Highest zone-center phonon (calculated without LO-TO splitting): theory against experiment

YPO4 (I41/amd). Calculations give 725.8 cm⁻¹ with DFT (PBEsol), 808.4 cm⁻¹ with SevenNet-0 (machine-learned potential) and 757.8 cm⁻¹ with r2SCAN meta-GGA. Experiment gives 1058 cm⁻¹ (Raman) and 1056 cm⁻¹ (295 K, micro-Raman).

delafossite CuFeO2. Calculations give 675 cm⁻¹ with r2SCAN meta-GGA, 705 cm⁻¹ with DFT-LDA and 679 cm⁻¹ with DFT (PBEsol). Measurements give 692.3 cm⁻¹ (rhombohedral delafossite, single crystal, Raman spectroscopy) and 692 cm⁻¹ (delafossite 3R rhombohedral, single crystal, 300 K, polarized micro-Raman).

monoclinic Li2SO4. Calculations give 1229 cm⁻¹ with HSE06 hybrid DFT, 1206 cm⁻¹ with r²SCAN+rVV10 and 1203 cm⁻¹ with r2SCAN meta-GGA. Experiment gives 1194 cm⁻¹ (Raman).

LaSb5O12 (R-3m). Calculations give 806 cm⁻¹ with r2SCAN meta-GGA. Measurements give 794 cm⁻¹ (powder, FTIR absorption).

claudetite I (As2O3). Calculations give 893 cm⁻¹ with HSE06+D3, 856 cm⁻¹ with r²SCAN+D4 and 854 cm⁻¹ with r²SCAN+rVV10. Experiment gives 814 cm⁻¹ (Raman).

spinel CoCr2O4 (Fd-3m). Calculations give 664 cm⁻¹ with PBEsol+U and 686 cm⁻¹ with r²SCAN+U. Measurements give 687.6 cm⁻¹ (single crystal, 300 K, Raman).

K3Nb(O2)4 (I-42m). Calculations give 911.1 cm⁻¹ with DFT (PBEsol), 882.5 cm⁻¹ with DFT (PBE) and 911 cm⁻¹ with r2SCAN meta-GGA. Experiment gives 840 cm⁻¹ (powder, room-temperature Raman).

PbTiO3 (P4mm). Calculations give 614.5 cm⁻¹ with DFT-LDA, 570.8 cm⁻¹ with vdW-DF-C09 and 647.4 cm⁻¹ with DFT (PBEsol). Experiment gives 626.8 cm⁻¹ (tetragonal perovskite, ceramic, 300 K, unpolarised Raman) and 794 cm⁻¹ (tetragonal, single crystal, A1(LO3) mode, Raman).

perovskite EuFeO3. Calculations give 624 cm⁻¹ with PBEsol+U. Measurements give 638.1 cm⁻¹ (powder, 80 K, Raman).

KAgF3 (Pnma). Calculations give 429 cm⁻¹ with PBEsol+U and 457 cm⁻¹ with r2SCAN meta-GGA. In the lab it is 464 cm⁻¹ (powder, 123 K, Raman).

wurtzite ZnO (P63mc). Calculations give 549 cm⁻¹ with HSE06 hybrid DFT, 552 cm⁻¹ with PBE0 and 554 cm⁻¹ with DFT-LDA. Measurements give 552 cm⁻¹ (the silent B1 mode, at 10 K, by inelastic neutron scattering, on a single crystal).

Ba2CaWO6 (I4/m). Calculations give 834.1 cm⁻¹ with DFT-LDA, 788.3 cm⁻¹ with DFT (PBE) and 814.5 cm⁻¹ with DFT (PBEsol). In the lab it is 834 cm⁻¹ (powder, Raman).